First-principles data

[DFT-r2SCAN] TiVB2C (R3m): volume = 9 Å³ per atom
[r2SCAN+rVV10] Ga3AsS3 (Cc): volume = 22 Å³ per atom
[rev-vdW-DF2] HgS (mercury sulfide) (Pnma): volume = 25 Å³ per atom [experimental value: HgS (F-43m): volume = 25.05 Å³/atom (diffraction)]
[r2SCAN+rVV10] AgCsI2 (Cmcm): volume = 40 Å³ per atom
[DFT-r2SCAN] Zr3B2CS2 (P3m1): volume = 15 Å³ per atom
[DFT-r2SCAN] LuLiK2H6 (Fm-3m): volume = 15 Å³ per atom
[r2SCANh] Li4Ta7PoO22 (R-3): volume = 12 Å³ per atom
[DFT-HSE06] Zn4PS2Cl (I-42m): volume = 21 Å³ per atom
[r2SCAN+rVV10] Ca3TeSe2 (Immm): volume = 28 Å³ per atom
[r2SCAN+rVV10] Bi6MoNa5Rb12 (P-62m): volume = 42 Å³ per atom
[DFT-r2SCAN] GaAgOS (P2_1/c): volume = 18 Å³ per atom
[HSEsol] SnBa4O6 (R-3c): volume = 17 Å³ per atom
[DFT-r2SCAN] CoPdPt2 (P4/mmm): volume = 14 Å³ per atom
[DFT-r2SCAN] GeNb2O6 (Cc): volume = 13 Å³ per atom
[DFT-r2SCAN] V7FeB8 (Pmm2): volume = 9 Å³ per atom
[DFT-r2SCAN] CaBe8N6 (C2/m): volume = 7 Å³ per atom
[DFT-r2SCAN] SnSc2La2GeO (C2/m): volume = 23 Å³ per atom
[DFT-r2SCAN] MgPr2O4 (I4/mmm): volume = 14 Å³ per atom
[DFT-r2SCAN] SiO2 (silica) (P-1): volume = 17 Å³ per atom [experimental value: SiO2 (P3221): volume = 12.55 Å³/atom (diffraction)]
[DFT-r2SCAN] Pd9Ti2Sb (P4/mmm): volume = 15 Å³ per atom
[DFT-PBEsol] Pt19Ti13N6 (Pm-3m): volume = 13 Å³ per atom
[DFT-HSE06] ordered Cd0.5Zn1.5NH2F3 (Pmn2_1): volume = 12 Å³ per atom
[r2SCAN+rVV10] Al12Cs3O4N10 (P-42m): volume = 17 Å³ per atom
[DFT-r2SCAN] Ti3C2Sb (P63/mmc): volume = 13 Å³ per atom